HSE06@PBE gives the (100) face of SnSi5 (I-4m2) (7.9 Å film with H-terminated surfaces) an ionization potential of 4.83 eV.
r²SCAN gives the (110) surface of MgCdS2 (P4/mmm) (15.9 Å film) an ionization potential of 5.01 eV.
HSE06 gives a two-dimensional structure of GaTiCl6 an ionization potential of 6.93 eV.
r²SCAN predicts that the (001) surface of rock-salt ZnO (Fm-3m) (13.0 Å film) has an ionization potential of 5.38 eV. Measurements on ZnO (P63mc) find an ionisation energy of 7.82 eV (photothreshold).
r²SCAN gives the (110) surface of TiRuTe (F-43m) (6.4 Å film) an ionization potential of 4.04 eV.
PBE gives the (11-20) face of InAlSbBi (R3m) (4.6 Å thick layer) an ionization potential of 4.74 eV.
PBE predicts that the (110) face of HP3-SiS2 (10.0 Å thick layer) has an ionization potential of 6.75 eV.
HSE06@PBE predicts that the (010) surface of BiSbSe3 (Cc) (7.5 Å film) has an ionization potential of 5.57 eV.
PBE gives the (0001) face of Cd2SrP2 (P-3m1) (22.0 Å thick layer) an ionization potential of 4.19 eV.
WC predicts that the (001) face of TiO2 (Pnma) (13.6 Å thick layer) has an ionization potential of 6.26 eV. When TiO2 (P42/mnm) is measured, the ionisation energy is 7.36 eV (single crystal, (001) face, photoelectron spectroscopy).
PBE+D3(BJ) gives a two-dimensional structure of ordered BiSbSe0.5S0.5Te2 an ionization potential of 5.18 eV.
r²SCAN predicts that the (11-20) face of GaAl2P2As (P3m1) (5.9 Å thick layer) has an ionization potential of 5.70 eV.
rev-vdW-DF2 gives the (100) face of ordered Si2.5Ge1.5C (I-4m2) (3.6 Å thick layer) an ionization potential of 4.59 eV.
rev-vdW-DF2 predicts that a two-dimensional structure of TiHf2S3Se3 (Cm) (number of layers: 1) has an ionization potential of 5.76 eV.
WC gives the (11-20) face of w-BN (8.9 Å thick layer) an ionization potential of 6.69 eV.
LDA predicts that the (100) face of ordered GeS0.75Se1.25 (C2) (10.2 Å thick layer) has an ionization potential of 5.73 eV.
revPBE+D3(BJ) gives the (11-20) face of ordered ZnS0.5Se0.5 (R3m) (7.9 Å thick layer) an ionization potential of 5.81 eV.
PBEsol gives the (10-10) surface of SnSiGe2 (P63mc) (14.3 Å film, hydrogen-capped) an ionization potential of 4.28 eV.
rVV10 predicts that a two-dimensional structure of ordered Bi2S1.5Se1.5 has an ionization potential of 5.50 eV.
optB86b-vdW+U gives the (001) face of VO2(R) (7.1 Å thick layer) (remark: doubtful) an ionization potential of 5.54 eV.
PBEsol predicts that the (11-20) face of GaAgNBr (R3m) (5.0 Å thick layer) has an ionization potential of 5.52 eV.
LDA gives a two-dimensional structure of ordered Sb2S0.5Se0.5Te2 (Cm) (number of layers: 1) (remark: doubtful) an ionization potential of 5.72 eV.
HSE06@PBE gives a two-dimensional structure of orthorhombic Sb2Se3 (number of layers: 1) an ionization potential of 5.50 eV. Experimentally, Sb2Se3 (orthorhombic, Pbnm setting, Pnma) has an ionisation energy of 5.13 eV ((100) face, XPS valence band edge and secondary electron cut-off).
r2SCAN+rVV10 gives a two-dimensional structure of ordered Sn0.5Ge0.5Se2 (C2/m) (2-layer-thick film) an ionization potential of 6.04 eV.
rev-vdW-DF2 predicts that a sheet of 2H-MoTe2 (P63/mmc) (3 layers) has an ionization potential of 5.01 eV. As measured, MoTe2 (P63/mmc) has an ionisation energy of 4.9 eV ((0001) face, photoemission).
HSE06 gives the (001) face of m-HfO2 (10.5 Å thick layer) (remark: doubtful: a label or description may not fit the structure that was computed) an ionization potential of 8.29 eV.
r²SCAN gives the (11-20) face of Ga5N2P2As (R3m) (7.2 Å thick layer) an ionization potential of 5.43 eV.
PBEsol predicts that the (100) face of ordered In0.5Ga0.5As (C2) (21.1 Å thick layer) has an ionization potential of 4.85 eV.
HSE06 predicts that a two-dimensional structure of AlN has an ionization potential of 6.13 eV.
HSE03 predicts that a two-dimensional structure of Sb2SSeTe (R3m) (2-layer-thick film) (remark: doubtful) has an ionization potential of 5.44 eV.
LDA gives the (100) face of WTiO5 (Pmn2_1) (9.5 Å thick layer) an ionization potential of 6.91 eV.
PBEsol predicts that the (010) face of ZnHgCdTe3 (Cm) (4.6 Å thick layer) has an ionization potential of 5.34 eV.